DFT results

Within revPBE, theta-CuAl2 (I4/mcm, #140) is found to have a C33 of 168 GPa, a C44 of 25.4 GPa and a C66 of 40.0 GPa.
Li2MoO4 (R-3) was studied in DFT (r2SCAN), where its ΔE_f equals -2.33 eV per atom. When it is measured, the formation enthalpy is -363.36 kcal/mol, or -2.251 eV/atom (298 K).
triclinic K2Mn(SO4)2·2H2O (P-1, #2) (geometry optimized at the r²SCAN+U level) was studied in HISS, where its theoretical lowest direct bandgap equals 7.18 eV.
FeOCl (Pmmn) was studied in optB88-vdW, Reuss's bound, as under hydrostatic pressure, where its bulk modulus K equals 31 GPa. Measurements on FeOCl (Pmmn) find a bulk modulus of 45 GPa (FeOCl type, 6 K, XRD equation of state).
CdSb (Pbca) was studied in BEEF-vdW, where its C33 equals 58.1 GPa, its C44 equals 12.4 GPa and its C66 equals 17.4 GPa.
orthorhombic CsCuZrS3 (Cmcm, #63) was studied in r2SCANh, where its theoretical band gap equals 1.48 eV. As measured, it has a band gap of 1.42 eV (diffuse reflectance).
cubic InP (F-43m, #216) was studied in r2SCAN+D3, where its maximum phonon frequency at Γ with the non-analytical term correction equals 343 cm-1 and its long-wavelength LO phonon frequency ω_LO equals 343 cm-1. Experiment gives it a zone-centre LO phonon of 345 cm⁻¹ (bulk reference value).
hübnerite (MnWO4) was studied in PBE+D3 (remark: D3 may have made this false; the highest of several in any direction), where its long-wavelength LO phonon frequency ω_LO equals 791 cm-1.